Task: estimate the MACE-MPA-0 (machine-learned potential) result for Ta2Ru2IrCo3 (C2/m).
Answer: volume 13.7 Å³ per atom

Q: What does PBEsol give for rhombohedral Mg2SnSiO6 (R3)?
A: The volume is 10.0 Å³ per atom.

Task: estimate the r²SCAN result for half-Heusler CdCuSb.
Answer: volume 20.9 Å³ per atom

Task: estimate the PET-OMat-S (machine-learned potential) result for tetragonal YPb2TaO6 (yttrium lead tantalum oxide) (P4/mmm) (P = 8 GPa).
Answer: volume 14.3 Å³ per atom

Task: estimate the PBEsol result for cubic Sn (Fd-3m) (P = 8 GPa).
Answer: volume 30.3 Å³ per atom
As measured, Sn (Fd-3m) at ambient pressure has a volume of 34.19 Å³/atom (diffraction).

Task: estimate the CHGNet 0.3.0 (machine-learned potential) result for rhombohedral Zn2ScAl3O8 (zinc scandium aluminum oxide) (R-3m).
Answer: volume 10.4 Å³ per atom

Q: What does r²SCAN+SOC give for Ca3SiSe (P3m1)?
A: The volume is 28.7 Å³ per atom.

Q: What does PBEsol give for tetragonal CsP4F13 (I-4) (remark: doubtful)?
A: The volume is 17.9 Å³ per atom.